Simulation summary

HSE06 hybrid DFT gives the (001) surface of PtSbTe (P213) (9.8 Å film) a calculated band gap of 0.00 eV.

HSE06 hybrid DFT gives an Au atom occupying an Ir lattice site in Ir2TaZr (P4/mmm) (1 out of 16) (remark: doubtful: this method may have relaxed the cell to another structure than the given one) a substitution energy of 1.38 eV.

BEEF-vdW gives GaMn2Mo (Fm-3m) (remark: doubtful) a net magnetic moment of 1.25 μB/atom.

r2SCAN meta-GGA predicts that a Re atom occupying a Cu lattice site in BCuS2 (I-42d) (10% Re doping) has a calculated widest gap near the Fermi level of 0.637 eV and a calculated gap between filled and empty levels of 0.637 eV. Experimentally, BCuS2 (I-42d) has an optical gap of 3.61 eV (at an unstated temperature, by diffuse reflectance, on a powder).

HSEsol gives an ultrathin sheet of AtCaF (P4/nmm) (2-layer-thick film) an electron affinity of 2.42 eV.

r2SCAN meta-GGA predicts that the (001) surface of RbTlAu2I4 (I222) (8.7 Å film) has an ionization energy of 6.10 eV.

WC predicts that a (010) slab of MgS3Zn2 (Imm2) (film thickness 17.4 Å) (remark: doubtful: it includes the strain energy of another functional's geometry) has a surface energy of 0.51 J/m2.

DFT-LDA predicts that neutral La on the Ca site (site 1 of 2) in Ca3LaMg4 (P4/mmm) (pure-element reservoirs, 32-atom supercell) has a formation energy of 0.03 eV.

HISS predicts that a (001) slab of CaO3Pb (Pnma) (film thickness 8.5 Å) has an ionization energy of 7.22 eV.

HSE06 hybrid DFT gives a neutral N interstitial in Zr4BN2 (P21/m) (28-atom cell, from the pure elements) (remark: doubtful: it includes the strain energy of another functional's geometry) a formation energy of -2.54 eV.

DD-r2SCANH predicts that a neutral vacant O site (site 2 of 5) in AgBiO8W2 (C2/m) (24 atoms per supercell) has a calculated widest gap near the Fermi level of 2.570 eV and a calculated gap between filled and empty levels of 2.570 eV.

AM05 gives NiSnZr4 (P4/mcc) a density of states within about 0.4 eV of the Fermi level of 1.229 states/eV per atom.

DFT-LDA predicts that a neutral Mo vacancy (next to 6 S) in TiMo3S6Se2 (Pmm2) (24-atom cell, from the pure elements) (remark: doubtful: it includes the strain energy of another functional's geometry) has a formation energy of 4.68 eV.

r2SCAN meta-GGA predicts that a neutral Rh vacancy (site 1 of 2) in VWRh6 (P-6m2) (24-atom cell, from the pure elements) has a formation energy of 2.59 eV.

HSE06 hybrid DFT gives an ultrathin sheet of HfPtSe6Sn an ionization energy of 6.27 eV.

r2SCAN meta-GGA predicts that LaYSc2Pt4 (P4/mmm) has a calculated band gap of 0.00 eV.

DFT (PBEsol) predicts that an O atom occupying a N lattice site (next to 2 Hf and 4 Ti) in ordered Hf0.75Ti0.25N (P4/mmm) (1 out of 16) has a density of states within about 0.4 eV of the Fermi level of 0.356 states/eV per atom.

optB88-vdW gives Rh substituting for Os in Li4OsH6 (R-3c) (1 in 4) a calculated widest gap near the Fermi level of 2.128 eV and a calculated gap between filled and empty levels of 0.000 eV.

mBEEF gives a Nb atom occupying a Mg lattice site in spinel Mg2O4V (1 out of 8) (remark: doubtful: it includes the strain energy of another functional's geometry) a substitution energy of 1.05 eV.

HISS gives a (110) slab of KNaPdSe2 (Cmc2_1) (film thickness 10.7 Å) an electron affinity of 3.60 eV.

r2SCAN+rVV10 gives an ultrathin sheet of Co3NiO8 (R-3m) (2-layer-thick film) a net magnetic moment of 0.25 μB/atom.

HISS predicts that the (001) surface of Sr8Ca (I4/mmm) (8.8 Å film) has a density of states within about 0.2 eV of the Fermi level of 1.080 states/eV per atom.

rev-vdW-DF2 gives the (0001) surface of Ta (P63/mmc) (13.7 Å film) (remark: doubtful: it includes the strain energy of another functional's geometry) a surface energy of 3.65 J/m2. When Ta (Im-3m) is measured, the mean surface energy is 2.5 J/m² (solid at melting point).

DFT (PBEsol) gives FeAs4 (C2/m) a density of states within about 0.4 eV of the Fermi level of 0.235 states/eV per atom.

r2SCAN meta-GGA gives a Cr atom occupying a Nb lattice site in NbW7 (P4/mmm) (1 out of 4) a density of states within about 0.4 eV of the Fermi level of 0.398 states/eV per atom.

r2SCAN meta-GGA predicts that the (100) surface of MgScZr (I4mm) (8.0 Å film) has a work function of 3.14 eV.

r2SCAN+SOC gives a Sb atom occupying a Bi lattice site in BiPd6Zr (P4/mmm) (1 out of 4) a density of states within about 0.4 eV of the Fermi level of 0.397 states/eV per atom.

r2SCAN meta-GGA predicts that a (100) slab of ordered CdS0.4Te0.6 (Imm2) (film thickness 6.6 Å) has an ionization energy of 5.75 eV.

DFT (PBEsol) gives a Cu atom occupying a Co lattice site in Al5CoTa (P4/mmm) (1 out of 4) a substitution energy of 1.38 eV.

r2SCAN meta-GGA predicts that a (11-20) slab of Na2Se4TaV (P-6m2) (film thickness 5.2 Å) has a work function of 4.12 eV.

BEEF-vdW gives a neutral vacant Li site in LiPd2 (Fd-3m) (24 atoms per supercell) a density of states within about 0.4 eV of the Fermi level of 0.587 states/eV per atom.

PET-OMat-S (machine-learned potential) predicts that FeMn6Pt (P-6m2) has an elastic constant C44 of 105.2 GPa, a highest zone-centre vibration of the computed cell of 277.4 cm⁻¹, a Poisson's ratio (Hill average) of 0.064, a longitudinal speed of sound in a polycrystal of 4.732 km/s, a transverse speed of sound in a polycrystal of 3.229 km/s and an elastic Debye temperature of 464.6 K.